According to DFT-r2SCAN, Ca2La3Ge5 (C2/m) has a net magnetization of 0.00 Bohr magnetons per atom.

According to DFT-r2SCAN, monoclinic Rb4Ag4BrF15 (Cm) has a calculated band-gap energy of 1.43 eV.

According to r²SCAN+rVV10, trigonal Ni2GaAlS5 (P-3m1) has a ΔEf of -0.80 eV/atom.

According to DFT-PBEsol, tetragonal ZrCo4Ge2 (P4_2/mnm) has a ΔEf of -0.42 eV/atom.

According to DFT-r2SCAN, triclinic Ag3InGeO5 (P-1) has a ΔEf of -1.02 eV/atom.

According to DFT-r2SCAN, rhombohedral NaCa2Se (R-3m) has a ΔEf of -1.12 eV/atom.

According to DFT-r2SCAN, the (100) facet of monoclinic Cr2FeP3 (P2_1/c) has a WF of 4.93 eV.

According to DFT-r2SCAN, tetragonal In3Ti2N5 (I4/mmm) has a density ρ of 7.34 g/cm^3, an E_compound − E_competing phases of 374 meV per atom, a cohesive energy of 4.53 eV/atom and a DOS at the Fermi level of 0.28 per eV per atom.

At the DFT-PBEsol level, hexagonal W2Mo2Mn3 (P6/mmm) shows a shear modulus of 130 GPa and an E-modulus of 341 GPa.

According to DFT-r2SCAN, monoclinic CoGaAl (P2/m) has a ΔEf of -0.32 eV/atom.

At the AFQMC on the volume (with the RPA's size correction) level, tetragonal SrCuSF (P4/nmm) shows a volume from auxiliary-field quantum Monte Carlo of 16.76 Å³/atom, an auxiliary-field quantum Monte Carlo correction to the volume of -0.1 % and an auxiliary-field QMC bulk modulus B of 71 GPa. Experiment gives it a volume of 16.94 Å³/atom (diffraction).

At the DFT-HSE06 level, SrCa3Ni2Ir2O12 (Pnn2) shows a calculated band-gap energy of 1.77 eV.

According to DFT-r2SCAN, orthorhombic ZrNbWN5 (Pnma) has a volume per atom of 13.2 Å³/atom.

According to r²SCAN+rVV10, monoclinic Zr2Ag9As5 (P2_1/m) (no spin) has a ΔEf of -0.30 eV/atom.

According to r²SCAN+rVV10, LaGeNbSe5 (Pnma) has a net magnetization of 0.00 Bohr magnetons per atom.

According to r²SCAN+rVV10, tetragonal NaGaSe2 (I4/mcm) has a density ρ of 4.60 g/cm^3, an E_compound − E_competing phases of 10 meV per atom and a cohesive energy of 3.39 eV/atom.